DFT results

Formula	Space group	Case	Functional	Remark	Calculated minimum direct band gap [eV]	experiment
MgZnO₂ (112̄0)	No. 156	film thickness 8.2 Å	PBE0@PBE	-	4.553	MgZnO2 (alloy, P63mc): band gap 4.5 eV (film)
monoclinic HfO2	P21/c	(010) surface, 7.7 Å film	HSE06@PBE	-	3.348	bulk HfO2 (monoclinic, P21/c): smallest direct gap 5.61 eV (powder, 300 K, diffuse reflectance)
3R-MoS2	R3m	sheet, 3 layers	PBE+D3(BJ)	-	1.625	-
InGaS₃	No. 12	-	HSE06@PBE	-	1.798	InGaS3 (P61): band gap 2.73 eV (imaging spectroscopic ellipsometry)
MgTe	-	thin (112̄0)-oriented layer, thickness ≈ 9 Å	LAK	-	3.459	-
InGaSe₂	No. 186	2D sheet, 4 ML	PBE+D3(BJ)	-	0.632	-
Ti2InN3	P-3m1	(10-10) surface, 5.3 Å film	PBEsol	-	1.134	-
Au2S3	Fdd2	(010) surface, 3.6 Å film	HSE06@PBE	doubtful: the step to a band edge, which was taken from another method's bands, may not hold here	0.192	-
wurtzite CdSe	P63mc	(10-10) surface, 7.6 Å film	PBE	-	1.329	bulk CdSe (hexagonal, P63mc): band gap 1.7 eV
chloromagnesite (MgCl₂)	-	2D sheet, 3 ML	HSE06@PBE	-	7.213	bulk MgCl2 (R-3m): band gap 9.2 eV
WSSe	No. 160	-	LDA	-	1.850	WSSe (alloy, P63/mmc): optical gap 1.77 eV (1 layer, micro-photoluminescence peak)
GaAlN₂ (010)	No. 8	film thickness 7.9 Å	r2SCAN	-	2.542	-
BN	Fmm2	-	LDA	-	4.368	BN (hexagonal (h-BN), P63/mmc): smallest direct gap 6.4 eV (film, 300 K, photocurrent spectroscopy)
HgZn3S4	Cm	(010) surface, 5.9 Å film	HSE06@PBE	-	3.089	-
sudovikovite (PtSe₂)	-	2D sheet, 3 ML	r2SCAN	-	0.830	-
ZnHfO₃ (112̄0)	No. 161	film thickness 10.6 Å	PBE	-	3.146	-
wurtzite AlN (101̄0)	No. 186	film thickness 8.1 Å	HSE06+D3(BJ)	-	3.828	bulk AlN (P63mc): band gap 6.0 eV (direct)
YAgSe₂ (112̄0)	No. 156	film thickness 6.2 Å	HSE06@PBE	-	2.360	-
GeSiN2O	-	(100) film, about 10 Å thick (on the ordered crystal's own axes), with Sb for the outermost N	PBE0@PBE	-	2.730	-
InSbSe₃	No. 160	2D sheet, 2 ML	PBE+D3(BJ)	-	0.825	bulk InSbSe3 (Pnma): band gap 0.92 eV (optical measurement)
Zn4S3Se	Cm	(010) surface, 5.8 Å film	PBE0@PBE	-	4.527	-
HfSnO₄ (100)	No. 65	film thickness 6.8 Å	HSE06@PBE	-	3.476	-
hexagonal ZnTe (112̄0)	No. 186	film thickness 4.4 Å	HSE06@PBE	-	3.460	ZnTe (P63mc): optical gap 3.13 eV (nanostructure, 1.5 nm, (11-20) face, UV-Vis absorption)
Mg₄H₂O₅	No. 164	2D sheet, 2 ML	HSE06@PBE	-	4.169	-
InTe-I (100)	-	film thickness 12.9 Å	HSEsol	-	0.715	bulk InTe (I4/mcm): band gap 0.22 eV (polycrystal, optical absorption)
m-ZrO₂ (010)	-	film thickness 5.2 Å	HSE06@PBE	-	3.692	bulk ZrO2 (monoclinic, P21/c): smallest direct gap 5.3 eV (electron energy loss spectroscopy)
Bi₂Sb₄Se₃Te₆	No. 12	2D sheet, 2 ML	PBE+D3(BJ)	-	0.487	-
K4ZnP2	R-3m	(11-20) surface, 8.5 Å film	HSE06@PBE	-	0.865	-
CdZn₃O₄ (112̄0)	No. 156	film thickness 8.2 Å	r2SCAN	-	1.333	CdZn3O4 (alloy, P63mc): band gap 2.46 eV (film, near-band-edge luminescence)
GeO₂	-	thin (001)-oriented layer, thickness ≈ 11 Å	r2SCAN	-	2.560	-
Cd₃Se₂Te (112̄0)	No. 156	film thickness 4.4 Å	PBE	-	2.148	-
GaAlB₂N₄	No. 156	-	PBE0@PBE	-	5.945	-